Calculated properties

We ran GW (G0W0@PBE) on ordered Cd0.5Zn0.5Te in P3m1 and found that its calculated energy gap is 1.6 eV.
We ran GGA-PBE on TiCrSn in Pnma and found that its formation energy per atom is 0.0 eV atom⁻¹.
When RuNi3Si8 in Cmmm (+1% biaxial strain in the (001) plane) is calculated with LAK, the N(E) within ~0.4 eV of EF is 0.205 states/eV per atom.
When C1 Ge2 O6 in C222 (under 5 GPa pressure) is calculated with GGA-PBE (remark: doubtful), the mh* (harmonic average over directions) is 2.769 m₀.
We ran GGA-PBE on Al2 B6 Mn21 in Fm-3m and found that its formation energy per atom is -0.2 eV atom⁻¹.
We ran GGA-PBEsol on TaNbO5 in P2/m (+2.25% shear strain between [010] and [100]) and found that its strain-induced change in total energy is -0.065 meV/atom and its τ is 1.303 GPa.
We ran GGA-PBEsol on Ga6 Hf1 Mn6 in P6/mmm (in the HfMn6Sn6 lattice) and found that its net magnetization is 1.1 μB per atom.
When N3 Sc2 Y1 in I4/mmm (in the Sc2InN3 lattice) is calculated with GGA-PBEsol, the N(E) within ~0.2 eV of EF is 0.033 states/eV per atom, the arithmetic mean of the Voigt and Reuss shear moduli is 164.8 GPa, the E_Hill is 401.3 GPa, the elastic stiffness constant C11 is 462.1 GPa, the elastic stiffness constant C12 is 157.7 GPa and the elastic stiffness constant C13 is 108.6 GPa.
We ran GGA-PBEsol on Ag1 Pt1 in Pm-3m and found that its formation energy per atom is 0.2 eV atom⁻¹.
When ordered LaTa0.5Nb0.5O4 in P2 (uniaxially strained by -0.5% along [001]) is calculated with PBE0, the calculated energy gap is 5.8 eV.
We ran PET-MAD-S 1.6 (machine-learned potential) on titanium diselenide in P42/nmc and found that its average volume per atom is 22 Å³/atom. In the lab, TiSe2 (P-3m1) shows a volume of 21.60 Å³/atom (diffraction).
When octalithium stannate in P63cm is calculated with GGA-PBEsol, the me* is 0.59 m₀.
We ran PET-OMat-S (machine-learned potential) on potassium germanium iodide in R3m and found that its average volume per atom is 46 Å³/atom.
When Al3 As1 Sb2 in P3m1 (under biaxial strain of +3% in the (11-20) plane) is calculated with PET-MAD-S 1.6+D3(BJ) (machine-learned potential), the strain-induced change in total energy is 16.80 meV/atom and the half-trace of the in-plane stress tensor (compression negative) is 3.311 GPa.
When B3 Ga2 In1 N6 in P3m1 (under 1.5 GPa pressure) is calculated with GGA-PBE, the mh* (harmonic average over directions) is 0.980 m₀.
We ran GGA-PBEsol on ordered PtIn1.5Ga0.5 in P-4m2 (under 3 GPa pressure) and found that its average volume per atom is 20 Å³/atom.